Simulation summary

* trigonal AlNbCP (space group P3m1, #156): r2SCAN ab-plane ρ × λ 21.36 10⁻¹⁶ Ω m², ρλ along the c-axis 10.51 10⁻¹⁶ Ω m²
* rock salt lanthanum monosulphide (space group Fm3̄m, #225), (001) biaxial strain, ε = -0.8%: PBE V/N 25.0 Å^3/atom [experiment: unstrained LaS (Fm-3m): volume 25.08 Å³/atom (diffraction)]
* tetragonal Hf₂CN (space group P4/mmm, #123): PBE density of electronic states g(E) within roughly 0.4 eV on either side of the Fermi level 0.218 states/eV per atom, energy of mixing ΔE_mix (reference states: HfC and HfN, both in space group Fm3̄m) -67.61 meV atom⁻¹
* orthorhombic caesium peroxide (space group Immm, #71), under biaxial strain of +2.4% in the (001) plane, other dimensions fixed: r2SCAN strain energy E_s 4.539 meV atom⁻¹, average in-plane stress (tensile positive) 1.253 GPa
* trigonal Rb₂PtC₂ (space group P3̄m1, #164): MS2 calculated VBM–CBM gap 1.10 eV
* anatase titanium(IV) oxide (space group I4₁/amd, #141), under an applied pressure of 7.5 GPa: GW (G0W0 from PBE) calculated VBM–CBM gap 3.53 eV [experiment: TiO2 (anatase, I41/amd) at ambient pressure: band gap 3.2 eV]
* magnesite (magnesium carbonate): PBE m_h* (harmonic average over directions) 3.341 m_e
* rhombohedral CdZnO₂ (space group R3m, #160): PBEsol calculated VBM–CBM gap 0.00 eV
* GaAl2NAs2 (space group I-4m2): PBEsol calculated density 4.515 g/cc, average nearest-neighbour interatomic distance 2.208 Å, lattice constant a 3.750 Å, c 15.04 Å, mean bond length between the N site and its 4 nearest neighbours 2.031 Å
* cubic Mg₂SiSe₄ (space group Fd3̄m, #227): PBEsol calculated density 4.239 g/cc, average nearest-neighbour interatomic distance 2.420 Å, lattice constant a 10.71 Å, Se-site bond distance averaged over the first neighbor shell 2.316 Å
* trigonal CdZnSSe (space group P3m1, #156): PBEsol stiffness matrix element C33 113.5 GPa, stiffness matrix element C44 17.72 GPa, Hill-averaged Poisson ratio 0.348, polycrystalline P-wave velocity 4.234 km s⁻¹, transverse sound velocity v_t of the polycrystalline aggregate 2.046 km s⁻¹, Θ_D (elastic) 238.9 K
* trigonal ZrNbCN (space group P3m1, #156): LDA density of electronic states g(E) within roughly 0.2 eV on either side of the Fermi level 0.202 states/eV per atom, average electron speed at the Fermi level 4.891 10⁵ m/s
* hexagonal ZrWC₂ (space group P6̄m2, #187): PBEsol stiffness matrix element C13 166.2 GPa, stiffness matrix element C33 621.1 GPa, stiffness matrix element C44 118.3 GPa, Hill-averaged Poisson ratio 0.281, polycrystalline P-wave velocity 6.846 km s⁻¹, transverse sound velocity v_t of the polycrystalline aggregate 3.776 km s⁻¹
* cubic Laves phase YPt₂: PBEsol lattice constant a 7.595 Å, calculated density 14.53 g/cc, average nearest-neighbour interatomic distance 2.840 Å [experiment: a = 7.594 Å (MgCu2 type (C15))]
* cubic boron nitride (space group F4̄3m, #216), under an applied pressure of 2 GPa: PBEsol on HSE06 bands+SOC orientation-averaged electron mobility at 300 K 1197 cm² V⁻¹ s⁻¹, 300 K hole mobility μ_p, avg. over crystal directions 358.8 cm² V⁻¹ s⁻¹ [experiment: BN (cubic, F-43m) at ambient pressure: hole mobility 500 cm²/(V s) (300 K); BN (zincblende, F-43m): electron mobility 200 cm²/(V s) (n-type, highest achieved, donor density 6e16 cm-3)]
* tetragonal Cd₂HgSeTe₂ (space group I4̄m2, #119): PBEsol stiffness matrix element C44 20.64 GPa, Hill-averaged Poisson ratio 0.356, polycrystalline P-wave velocity 3.134 km s⁻¹, transverse sound velocity v_t of the polycrystalline aggregate 1.483 km s⁻¹, Θ_D (elastic) 156.1 K